Simulation summary

| Formula | Space group | lab value | Theory | Volume [Å³ per atom] |
|---|---|---|---|---|
| W7Sr24AsO48 | P-1, triclinic | - | r2SCANh | 14 |
| CuAg16Ca7Se16 | Cm, monoclinic | - | HSEsol | 22 |
| BaCe(CO3)2F | R-3m | volume 12.98 Å³/atom (diffraction) | r2SCAN+rVV10 | 13 |
| MgTeO4 | P2/c, monoclinic | - | r2SCAN+rVV10 | 11 |
| Tl2KBSe3 | P2_1/m, monoclinic | - | r2SCAN+rVV10 | 27 |
| Ga2Ag2Se3S | C2, monoclinic | - | r2SCAN+rVV10 | 23 |
| Sn3Ni20B6 | Fm-3m, cubic | volume 10.26 Å³/atom (diffraction) | r2SCAN | 10 |
| gadolinium oxyfluoride | R-3m, rhombohedral | - | r2SCAN | 14 |